We ran r2SCAN+rVV10 on ordered Sc$_{0.8}$Ga$_{0.2}$N in I4/m and found that its V/N is 11.0 A^3/atom.
Experiment gives SnCdF6 (R-3) at ambient pressure a volume of 15.06 Å³/atom (diffraction). When SnCdF$_{6}$ in Fm-3m (P = 16 GPa) is calculated with GGA-PBEsol, the V/N is 15.8 A^3/atom.